Simulation summary

When awaruite (Ni3Fe) is calculated with DFT (r2SCAN), the magnetic moment is 1.31 Bohr magnetons per atom. Measurements on it find a saturation moment per atom of 1.183 μB (magnetic induction).
When PbGe7 (space group Pmm2, orthorhombic) is calculated with DFT-PBE, the bulk modulus B is 52 GPa.